## EuAgTeF (P4/nmm), uniaxial strain ∥ [110]: +3%
PBEsol results
V/N: 21.2 Å3/atom

## In<sub>3</sub>Ga<sub>2</sub>As<sub>3</sub>Sb<sub>2</sub> (I-4m2), uniaxial strain ∥ [100]: -0.8%
PET-MAD-S 1.6 (machine-learned potential) results
V/N: 28.5 Å3/atom

## V<sub>2</sub>Sn<sub>3</sub>SSe<sub>9</sub> (P3m1)
r2SCAN+rVV10 results
V/N: 23.8 Å3/atom

## BaMnO<sub>3</sub> (P-3m1)
r2SCAN results
remark: not the ground state
V/N: 12.5 Å3/atom
expt.: BaMnO3 (P63/mmc): volume 13.03 Å³/atom (diffraction)

## BaSnBi<sub>2</sub> (Cmcm), biaxially strained by +1% in the (100) plane
MACE-MPA-0 (machine-learned potential) results
V/N: 36.2 Å3/atom

## Hg5Se3Te2 (Imm2), at 4 GPa
r2SCAN results
V/N: 29.5 Å3/atom

## V<sub>5</sub>Ga<sub>4</sub> (I4/mmm), biaxially strained by +1.5% in the (001) plane
PBEsol results
V/N: 14.1 Å3/atom

## Cs<sub>2</sub>AgBiBr<sub>6</sub> double perovskite, biaxially strained by +3% in the (111) plane
TPSS results
V/N: 38.7 Å3/atom